Simulation summary

Compound & Symmetry & Theory & Remark & Result & expt. \\
\hline
C$_{14}$H$_{14}$CuN$_{2}$O$_{6}$ & P$\bar{1}$, triclinic & r2SCAN+rVV10 & - & calculated min. direct gap 1.28 eV & - \\
CuFe$_{5}$P$_{6}$O$_{24}$ & R3, rhombohedral & r2SCAN+U & - & number of 2p electrons per oxygen atom in filled states 5.1; O 2p-band center vs. VBM (occupied states) -2.96 eV & - \\
Ti$_{2}$Se$_{2}$S & R$\bar{3}$m, rhombohedral & r2SCAN+rVV10 & - & σ$_{abs}$/V for a small spherical nanoparticle in water at λ = 400–700 nm 14 μm²/μm³; σ$_{abs}$/V for a small spherical nanoparticle in water at λ = 700–1350 nm 8.6 μm²/μm³ & - \\
SnZnAsP & I2$_{1}$2$_{1}$2$_{1}$, orthorhombic & r2SCAN meta-GGA & - & zinc electric field gradient (V$_{zz}$) 1.54 ×10²¹ V/m²; EFG asymmetry parameter η at the Zn site 0.78; Zn quadrupolar coupling constant C$_{Q}$ (absolute value) 4.54 MHz; highest NQR transition frequency for Zn 1.25 MHz; tin electric field gradient (V$_{zz}$) -1.54 ×10²¹ V/m²; EFG asymmetry parameter η at the Sn site 0.54 & - \\
Nb$_{7}$Ta$_{2}$ & C2/m, monoclinic & r2SCAN meta-GGA & - & formation energy 0.00 eV/atom & - \\
V$_{2}$Te$_{3}$Se & C2/m, monoclinic & r2SCAN+rVV10 & - & number of 3d electrons per vanadium atom in filled states 3.9; DOS-weighted average of E − E$_{F}$ over occupied V 3d states -1.91 eV; number of 5s electrons per tellurium atom in filled states 1.9; DOS-weighted average of E − E$_{F}$ over occupied Te 5s states -11.18 eV; number of 5p electrons per tellurium atom in filled states 4.3; DOS-weighted average of E − E$_{F}$ over occupied Te 5p states -2.82 eV & - \\
C$_{21}$H$_{15}$ClO & Cc, monoclinic & r2SCAN+rVV10 & - & m$_{e}$* along c 5.8 m₀; electron mass parallel to the b-axis 6.0 m₀; effective mass of electrons normal to the (100) plane 15 m₀ & - \\
potassium scandium tetrafluoride (KScF$_{4}$) & C2/m, monoclinic & r2SCAN meta-GGA & - & modulus of rigidity (G) 21.2 GPa; Young's modulus 53.7 GPa; Poisson ratio (ν) 0.27; crystallographic density D$_{x}$ 2.65 g cm⁻³; incompressibility K 32.7 GPa; A^U 1.9 & - \\
LaAuAl & Pnma & r2SCAN meta-GGA & - & V/N 23.1 A^3/atom & - \\
Sn$_{6}$Ag$_{4}$Ba & P$\bar{6}$m2, hexagonal & r2SCAN meta-GGA & - & DOS at E$_{F}$ with SOC 0.38 per eV per atom & - \\
PuTiO3Cl & C2/m & r2SCAN+U & - & titanium electric field gradient (V$_{zz}$) 4.27 ×10²¹ V/m²; EFG asymmetry parameter η at the Ti site 0.30; Ti quadrupolar coupling constant C$_{Q}$ (absolute value) 25.5 MHz; highest NQR transition frequency for Ti 5.41 MHz; chlorine electric field gradient (V$_{zz}$) 2.10 ×10²¹ V/m²; EFG asymmetry parameter η at the Cl site 0.26 & - \\
VLaSrO$_{4}$ & I4mm, tetragonal & r2SCAN+U & - & compression modulus 153 GPa & - \\
Dy$_{2}$TbCs$_{3}$Se$_{6}$ & C2/m, monoclinic & r2SCAN+rVV10 shifted to the HSE06 gap & 4f levels left out & E$_{onset}$ (direct absorption, α = 1/μm) 3.30 eV; calculated absorption onset energy minus bandgap 0.74 eV; E$_{onset}$ (direct absorption, α = 10/μm) 3.39 eV; α$_{dir}$(589 nm) 0.00 per μm; maximum theoretical PV efficiency for a 0.5-micrometer-thick absorber (direct absorption only) 1.7 % & - \\
magnesium telluride (MgTe) & F$\bar{4}$3m, cubic & HSE06 hybrid DFT & - & calculated electronic band gap 3.33 eV & band gap = 3.67 eV (2 K) \\
WP & P-6m2 & r2SCAN meta-GGA & - & DOS at E$_{F}$ with SOC 0.37 per eV per atom; cohesion energy calculated with SO coupling 5.88 eV/atom & - \\
Ga$_{2}$Ni$_{9}$Mn & P4/mmm, tetragonal & r2SCAN meta-GGA & - & Mn 3d partial density of states at the Fermi level per eV per Mn atom 0.38; Ni 3d partial density of states at the Fermi level per eV per Ni atom 0.56; Ga 4s partial density of states at the Fermi level per eV per Ga atom 0.10; Ga 4p partial density of states at the Fermi level per eV per Ga atom 0.17 & - \\